Calculated properties

| Formula | Space group | System | Method | Work function [eV] | measured |
|---|---|---|---|---|---|
| Mg2W3O8 | P63mc | (10-10) surface | DFT-r2SCAN | 4.66 | - |
| (211) BaInNb2O6 surface | No. 225 | - | DFT-r2SCAN | 3.37 | - |
| (01-18) Fe4CoGa2 surface | No. 166 | - | DFT-r2SCAN | 4.23 | - |
| CaPd5 | P6/mmm | (20-21) surface | DFT-r2SCAN | 4.24 | - |
| (112) PrMo2Si2C surface | No. 123 | - | DFT-r2SCAN | 3.96 | - |
| (201) AuIr3O8 surface | No. 65 | - | DFT-r2SCAN | 6.38 | - |
| (103) Li2HfPt2Ag surface | No. 123 | - | DFT-PBEsol | 3.88 | - |
| (100) Hf2Nb9Tc surface | No. 51 | - | DFT-r2SCAN | 4.54 | - |
| (210) Nb3W surface | No. 225 | - | DFT-r2SCAN | 3.97 | - |
| (112) MnAg3 surface | No. 139 | - | DFT-r2SCAN | 4.20 | - |
| (20-1) NiCu4Al5 surface | No. 12 | spin-unpolarized | DFT-r2SCAN | 4.46 | - |
| (111) Li2CaO surface | No. 129 | - | DFT-r2SCAN | 2.40 | - |
| BaPd4Sb4 | I4/m | (100) surface | DFT-r2SCAN | 4.30 | - |
| (100) BaIr2Be2 surface | No. 70 | - | DFT-r2SCAN | 3.18 | - |
| Pt5BeSi2 | P4/nmm | (001) surface | DFT-r2SCAN | 4.24 | - |
| (201) NdCuSb2 surface | No. 129 | - | DFT-r2SCAN | 4.18 | - |
| (150) RaAu surface | No. 63 | - | DFT-r2SCAN | 2.33 | - |
| (011) LaRhPdSn2 surface | No. 11 | - | DFT-r2SCAN | 3.23 | - |
| SrCu4As3 | P4/mmm | (102) surface | DFT-r2SCAN | 4.24 | - |
| Ti2VC3 | Immm | (103) surface | DFT-r2SCAN | 4.10 | - |
| (130) SrIrO3 surface | No. 63 | - | DFT-r2SCAN | 3.29 | SrIrO3 (orthorhombic perovskite, Pnma): work function = 5.3 eV (film, XPS secondary electron cut-off) |
| PtCu4 | I4/m | (110) surface | DFT-r2SCAN | 4.41 | - |
| (011) RhSn surface | No. 62 | - | DFT-r2SCAN | 4.25 | - |
| (105) La2ZnO2 surface | No. 139 | - | DFT-r2SCAN | 2.69 | - |
| (112) CaMg4HgSi surface | No. 123 | - | DFT-r2SCAN | 3.56 | - |
| Heusler Cu2HfAl | Fm-3m | (110) surface | DFT-PBEsol | 4.52 | - |
| Sc2Ru3In | P-3m1 | (11-20) surface | DFT-r2SCAN | 4.28 | - |
| (112) D022 titanium trialuminide surface | - | - | DFT-r2SCAN | 4.21 | - |
| (100) Pd5Si3 surface | No. 38 | - | DFT-r2SCAN | 4.65 | - |
| AcPb3 | Pm-3m | (110) surface | DFT-r2SCAN | 3.53 | - |
| (221) VRu3 surface | No. 221 | - | DFT-PBEsol | 4.58 | - |
| (111) ordered Mg0.75Hg0.25 surface | No. 221 | - | DFT-r2SCAN | 3.95 | - |